| crystal | space group | system | functional | remark | result | observed |
|---|---|---|---|---|---|---|
| NbP | I41md | (110) surface, 5.9 Å film | revPBE | doubtful: it includes the strain energy of another functional's geometry | E_surf 2.00 J/m² | - |
| hexagonal KCo2In9 | P6/mmm | Ni_Co defect, 1 in 4 | vdW-DF | doubtful | N(E) within ~0.4 eV of E_F 0.317 states/eV per atom | - |
| rhombohedral RuCuAl4 | R-3m | Cu_Ru⁰ defect, 24-atom cell, from the pure elements | DFT (PBEsol) | - | formation energy E_f 0.36 eV | - |
| SiGe3H | - | sheet | DFT (PBEsol) | - | E_vac − E_VBM 4.27 eV | - |
| orthorhombic Na2PbO2(010) | P212121 | 13.5 Å film | DFT (PBEsol) | - | E_surf 0.73 J/m² | - |
| HfTa2Si6 | C222 | (001) surface, 6.6 Å film | DFT (PBEsol) | - | N(E) within ~0.2 eV of E_F 0.939 states/eV per atom | - |
| orthorhombic Ca2CuO3(001) | Immm | 6.0 Å film | DFT-LDA | - | E_vac − E_F 2.68 eV | - |
| orthorhombic RePtS2Te2(110) | Imm2 | 10.2 Å film | DFT (PBEsol) | - | N(E) within ~0.2 eV of E_F 0.379 states/eV per atom | - |
| rhombohedral SnAl2GeO6 | R3 | - | DFT (PBE) | - | ΔE_f -1.96 eV/atom | - |
| trigonal Pt2Al3 | P-3m1 | - | DFT (PBEsol) | - | cell parameter a 4.207 Å; cell length c 5.178 Å; mass per unit volume 9.856 g/cm^3; average nearest-neighbor distance 2.512 Å; min. internuclear distance 2.497 Å | a = 4.207, c = 5.173 Å (Ni2Al3 type, powder XRD with LaB6 standard); Pt2Al3 (phase not stated): density = 9.862 g/cm³ (phase stable below 1794 K, X-ray) |
| trigonal Cd2AsCl(11-20) | P3m1 | 4.4 Å film | revPBE+D3(BJ) | - | E_vac − E_VBM 5.35 eV | - |
| orthorhombic PtNiSi2 | Pmc21 | V_Si⁰ defect (next to 4 Ni, 2 Pt and 2 Si), 32-atom cell, from the pure elements | RPBE | doubtful: it includes the strain energy of another functional's geometry | formation energy E_f 0.88 eV | - |
| epsilon-FeSi-type NiSi(001) | - | 8.9 Å film | DFT-LDA | doubtful: it includes the strain energy of another functional's geometry | E_surf 1.16 J/m² | - |
| hexagonal CdS | P63mc | Cl_S defect (site 2 of 4), 1 in 24 | DFT (PBE) | - | cell parameter a 4.210 Å; cell length c 27.50 Å; average distance from the dopant site to its 4 nearest neighbors 2.818 Å; volumetric strain based on volume per atom 1.354 % | - |
| wurtzite AlN | P63mc | As substituting for N, 1 in 18 | DFT-LDA | - | cell parameter a 3.141 Å; cell length c 5.037 Å; average distance from the dopant site to its 4 nearest neighbors 2.244 Å; volumetric strain based on volume per atom 4.772 % | - |
| trigonal SnPb2SeTe2(10-10) | P-3m1 | 7.7 Å film | DFT (PBEsol) | - | EA 4.25 eV | - |
| rhombohedral ordered AlP0.5As0.5(11-20) | R3m | 7.9 Å film | DFT (PBEsol) | - | theoretical minimum direct band gap 1.481 eV | - |
| C11b WSi2 | - | Mo_W defect, 1 in 9 | DFT (PBEsol) | - | cell parameter a 3.203 Å; cell length c 7.818 Å; average distance from the dopant site to its 10 nearest neighbors 2.608 Å; volumetric strain based on volume per atom -0.069 % | - |
| In2GaPAs2 | Cm | neutral In vacancy (next to 3 As and 1 P), 36-atom cell, from the pure elements | DFT (PBEsol) | doubtful | formation energy E_f 3.29 eV | - |
| tetragonal WTaO4 | P-421m | V_W⁰ defect, 24-atom cell | r2SCAN meta-GGA | - | average outward displacement of the defect's nearest neighbors 0.187 Å; largest host-atom relaxation distance 0.285 Å | - |
| tetragonal K2Na4MnCl8 | I4/mmm | - | DFT (PBEsol) | - | ΔE_f -1.71 eV/atom | - |
| rhombohedral HgMgSeTe | R3m | - | DFT (PBE) | - | ΔE_f -0.63 eV/atom | - |
| tetragonal InGaAl2N4(100) | I-4 | 6.8 Å film | DFT (PBEsol) | - | EA 4.61 eV | - |
| monoclinic HfSSe | Cm | nanosheet, 1 layer | r2SCAN+D3(BJ) | - | EA 5.00 eV | - |